Simulation summary

DFT-PBEsol gives SnGe3Te4 in C2/m (-3.6% uniaxial strain along [100]) a cell volume per atom of 26.7 Å³ per atom.

DFT-PBE gives Ge2 O6 Sn1 in C222, orthorhombic (remark: doubtful: it includes the strain energy of another functional's geometry) a heat of formation of -1.37 eV atom⁻¹.

PBE+D3(BJ) predicts that the indium gallium sulfide InGaS2 in R3m, rhombohedral has a cell volume per atom of 23.7 Å³ per atom.

DFT-PBEsol predicts that Ge1 O6 Si2 in C222, orthorhombic (ε_biax = +3.6% in the (100) plane, all other strains zero) (remark: doubtful) has a directionally averaged hole effective mass (harmonic mean) of 2.774 m₀.

r2SCAN+rVV10 gives Ge2 Si1 Zr1 in P-4m2, tetragonal a cell volume per atom of 25.0 Å³ per atom.

GFN1-xTB (tight binding) predicts that the indium aluminum nitride In3AlN4 in Pc, monoclinic (under biaxial strain of +2% in the (001) plane) has a cell volume per atom of 16.4 Å³ per atom.

MACE-MPA-0 (machine-learned potential) predicts that C1 Re2 Si1 Y1 in Cmcm, orthorhombic (at a pressure of 8 GPa) (remark: doubtful: it relaxed to a cell whose proportions differ from the given one's by over 8%) has a cell volume per atom of 15.0 Å³ per atom.

DFT-PBE gives GaAlO3 in R3c (-0.8% biaxial strain in the (0001) plane) a lattice parameter a of 4.897 angstrom, a c lattice constant of 13.40 angstrom, a calculated density of 5.179 g/cm^3, a ⟨dNN⟩ of 1.892 angstrom, a shortest Ga nearest-neighbour distance of 1.928 angstrom and a longest center-to-vertex distance in the Ga coordination polyhedron of 2.111 angstrom.

DFT-PBE gives the ruthenium cobalt nickel silicide RuCoNiSi6 in P3m1, trigonal (-0.75% [0001] uniaxial strain) a cell volume per atom of 13.7 Å³ per atom.

DFT-r2SCAN predicts that a sheet of MgI2 has a VBM depth below vacuum of 6.80 eV.

MEAM (force field) gives intermetallic Ti7V in P-6m2, hexagonal a cell volume per atom of 17.1 Å³ per atom.

PBE+D3(BJ) gives VPtSSe3 in P3m1 (+1.5% shear strain between [1-100] and [0001]) a magnetic moment of 0.21 μB per atom.

DFT-HSE06 predicts that S3 Se1 Sn2 in Pm, monoclinic has a calculated minimum direct energy gap of 1.839 eV.

SevenNet-l3i5 (machine-learned potential) predicts that WMoN2 in Pmma (+3% uniaxial strain along [010]) has a cell volume per atom of 10.3 Å³ per atom.

DFT-r2SCAN gives a sheet of Mo2SSe3 (-0.8% biaxial strain in its plane) a ⟨dNN⟩ of 2.463 angstrom, a geometric thickness (center to center of the outermost atoms) of 3.382 angstrom, a shortest Se nearest-neighbour distance of 2.520 angstrom and a longest center-to-vertex distance in the Se coordination polyhedron of 2.535 angstrom.

DFT (LDA) gives the cesium zinc bromide Cs3ZnBr5 in I4/mcm, tetragonal (under biaxial strain of -1.5% in the (001) plane) (remark: doubtful) a directionally averaged hole effective mass (harmonic mean) of 2.071 m₀.

DFT-PBEsol predicts that the tantalum niobium antimonide TaNbSb2 in P1, triclinic (P1 chemical order, 56% hetero-pairs) has a calculated density of 10.38 g/cm^3, a ⟨dNN⟩ of 2.771 angstrom, a lattice parameter a of 6.597 angstrom, a b of 7.377 angstrom and a c lattice constant of 8.275 angstrom.

In experiments on unstrained Re3B (Cmcm), the band gap is 0 eV (a metal, no gap). DFT-r2SCAN gives Re3B in Cmcm (-1.5% biaxial strain in the (001) plane, other dimensions held) a calculated band gap Eg of 0.00 eV.

AM05 predicts that the lanthanum yttrium oxide LaYO3 in P-3m1, trigonal has a directionally averaged hole effective mass (harmonic mean) of 8.176 m₀.

PET-OMat-S (machine-learned potential) gives Al2 As3 In5 P4 in R3m, rhombohedral a VRH shear modulus G of 30.75 GPa, an E_VRH of 78.48 GPa, a C11 of 103.6 GPa, a C12 of 37.24 GPa, a C13 of 32.01 GPa and a C33 of 116.4 GPa.

When Rb2PtC2 (P-3m1) is measured, the volume is 26.08 Å³/atom (diffraction). PET-OMat-S (machine-learned potential) predicts that the rubidium platinum carbide Rb2PtC2 in P-3m1, trigonal has a cell volume per atom of 27.1 Å³ per atom.

DFT-PBE gives the strontium zirconium lead oxide Sr2ZrPbO6 in C2/m, monoclinic a heat of formation of -2.50 eV atom⁻¹.

DFT (LDA) gives Br3 Cl3 Hf1 Zr1 in P31m, trigonal (at a pressure of 1 GPa) a calculated band gap Eg of 0.00 eV.

DFT-PBE predicts that the copper chromium vanadium sulfide CuCr4VS8 in F-43m, cubic (under biaxial strain of -1.5% in the (001) plane) (remark: not the ground state) has a cell volume per atom of 17.4 Å³ per atom.